Computed values

| compound | space group | system | measured | method | remark | result |
|---|---|---|---|---|---|---|
| cubic Ga1 Mn2 S4 | Fd-3m | - | - | MACE-MPA-0 (machine-learned potential) | not the ground state | longitudinal wave speed c_L in a polycrystal 5.191 km s⁻¹; S-wave velocity of the polycrystalline material 2.729 km s⁻¹; Debye characteristic temperature from elastic data 338.5 K |
| BeTe | P-3m1 | - | - | r2SCAN+D3(BJ) | - | directional harmonic mean hole mass ⟨1/m_h*⟩⁻¹ 0.364 mₑ |
| trigonal Ag1 Ir2 Rh3 | P3m1 | - | - | DFT (r2SCAN) | - | unit-cell parameter a 2.732 Å; unit-cell edge length c 13.48 Å; crystallographic density D_x 15.26 g/cm^3; mean nearest-neighbour distance 2.675 Å; shortest Rh–X distance (X in the first shell) 2.657 Å; largest Rh–ligand distance in the first coordination shell 2.874 Å |
| LaYbSe2S | Cmc21 | +1.5% uniaxial strain along [010] | - | hybrid DFT (HSE06) | - | atomic volume 26 Å³ per atom |
| monoclinic As3 Be2 P1 Si2 | C2 | - | - | SevenNet-l3i5 (machine-learned potential) | - | atomic volume 19 Å³ per atom |
| tetragonal Ag2 Sr1 Te2 | I4/mmm | - | - | DFT-PBEsol | - | minimum optical phonon frequency ω_min at the Γ point (imaginary modes negative) 58.66 cm^-1 |
| orthorhombic C1 Ta2 Ti1 | Cmmm | on the lattice of ZrTa2C | - | DFT (r2SCAN) | - | mean density of states in a window of roughly ±0.2 eV centred on E_F 0.657 states/eV per atom; average band velocity magnitude at E_F 3.306 10⁵ m/s |
| tetragonal Be1 Mg1 O2 | I-42d | - | - | DFT-PBEsol | - | theoretical bandgap 4.6 eV |
| monoclinic Hf3 N7 V4 | C2/m | - | - | r2SCAN+SOC | - | heat of formation -1.5 eV atom⁻¹ |
| hexagonal titanium monosulfide | P-6m2 | - | - | vdW-DF3-opt2 | - | mean density of states in a window of roughly ±0.2 eV centred on E_F 0.192 states/eV per atom; average band velocity magnitude at E_F 2.231 10⁵ m/s |
| BaLa2Co | R-3m | - | - | hybrid DFT (HSE06) | - | C13 8.78 GPa; C33 32.18 GPa; C44 4.01 GPa; Poisson's ratio ν_H in the Hill approximation 0.346; longitudinal wave speed c_L in a polycrystal 2.420 km s⁻¹; S-wave velocity of the polycrystalline material 1.174 km s⁻¹ |
| RuCu4Ag4 | I4/mmm | - | - | DFT (r2SCAN) | - | mean density of states in a window of roughly ±0.2 eV centred on E_F 0.435 states/eV per atom; spin polarisation near the Fermi level -37.26 %; highest spin magnetic moment among all atomic sites 1.500 μ_B |
| tetragonal La4 Mg1 Sr1 | P4/mmm | - | - | DFT-PBEsol | without LO-TO splitting | highest-frequency Γ mode without LO–TO splitting 192 cm^-1 |
| RuCo5Cu2 | P-6m2 | +2.25% shear strain between [11-20] and [0001] | - | PBEsol+DMFT | - | largest persistent d-electron local moment in the paramagnet 0.803 μ_B; maximum equal-time d-shell moment 1.615 μ_B; quasiparticle mass enhancement factor m*/m_b 2.038 |
| tetragonal Co2 Fe2 Mn1 Pd1 | P4mm | - | - | SevenNet-l3i5 (machine-learned potential) | - | heat of formation -0.1 eV atom⁻¹ |
| orthorhombic calcium zirconate | Pnma | +2.4% biaxial strain in the (010) plane | unstrained CaZrO3 (Pnma): volume 12.87 Å³/atom (diffraction) | SevenNet-l3i5+D3(BJ) (machine-learned potential) | - | atomic volume 13 Å³ per atom |
| RbCeS2 | R-3m | - | - | mTASK | - | highest spin magnetic moment among all atomic sites 0.992 μ_B |
| monoclinic Ag7 Au1 Ca2 P4 | Pm | -2.4% biaxial strain in the (001) plane | - | DFT (LDA) | - | mean density of states in a window of roughly ±0.4 eV centred on E_F 0.197 states/eV per atom |
| tetragonal Hf1 O7 Sr3 Ti1 | I4mm | - | - | revTPSS | doubtful: it includes the strain energy of another functional's geometry | heat of formation -3.2 eV atom⁻¹ |
| rhombohedral Be3 Cd1 Se2 Te2 | R3m | - | - | DFT (r2SCAN) | - | directional harmonic mean hole mass ⟨1/m_h*⟩⁻¹ 0.326 mₑ |
| orthorhombic Al6 Co5 | Immm | +1.6% uniaxial strain along [100], other dimensions held | - | MEAM (force field) | - | strain energy per atom 2.852 meV atom⁻¹; uniaxial normal stress (compression negative) 4.477 GPa |
| rhombohedral Cr2 Hf2 N7 Ti3 | R3m | - | - | PET-OMat-S (machine-learned potential) | - | C44 163.2 GPa; Poisson's ratio ν_H in the Hill approximation 0.246; longitudinal wave speed c_L in a polycrystal 7.272 km s⁻¹; S-wave velocity of the polycrystalline material 4.221 km s⁻¹; Debye characteristic temperature from elastic data 648.4 K |
| C14H12N2Te4 | P-1 | at 2 GPa | - | DFT (LDA) | - | theoretical bandgap 0.0 eV |
| rhombohedral Al7 As2 N5 | R3m | - | - | hybrid DFT (HSE06) | - | theoretical bandgap 0.0 eV |
| monoclinic Nb1 V10 W1 | P2/m | - | - | HSEsol | - | mean density of states in a window of roughly ±0.4 eV centred on E_F 1.138 states/eV per atom |
| rhombohedral Ni3 O7 Zn1 | R-3 | - | - | PET-MAD-S 1.6 (machine-learned potential) | - | atomic volume 10 Å³ per atom |
| trigonal Ag1 In2 Ni1 Pd2 | P3m1 | +2% biaxial strain in the (11-20) plane, other dimensions held | - | HISS | - | mean density of states in a window of roughly ±0.2 eV centred on E_F 0.309 states/eV per atom; strain energy per atom 10.54 meV atom⁻¹; average of the two in-plane principal stresses (tension taken as positive) 4.989 GPa |
| trigonal Bi1 Cl6 K1 Mn1 | P312 | spins ferromagnetic | - | DFT (LDA) | doubtful: it relaxed to a cell whose proportions differ from the given one's by over 8% | atomic volume 27 Å³ per atom |
| monoclinic Co1 Ni2 Pd1 Si4 | Pm | -3% biaxial strain in the (001) plane | - | GFN1-xTB (tight binding) | doubtful: it relaxed to a cell whose proportions differ from the given one's by over 8% | strain energy per atom 13.88 meV atom⁻¹; average of the two in-plane principal stresses (tension taken as positive) -5.387 GPa |
| monoclinic Co1 Rh2 | C2/m | -0.75% uniaxial strain along [010] | - | PBEsol+DMFT | - | largest persistent d-electron local moment in the paramagnet 0.939 μ_B; maximum equal-time d-shell moment 1.727 μ_B; quasiparticle mass enhancement factor m*/m_b 1.866 |
| RuCoNi2 | Imm2 | -1.5% uniaxial strain along [001] | - | PBEsol+DMFT | - | largest persistent d-electron local moment in the paramagnet 0.754 μ_B; maximum equal-time d-shell moment 1.617 μ_B; quasiparticle mass enhancement factor m*/m_b 1.901 |
| Na2Cd2AsP | P-4m2 | - | - | vdW-DF-C09 | doubtful: it includes the strain energy of another functional's geometry | heat of formation -0.3 eV atom⁻¹ |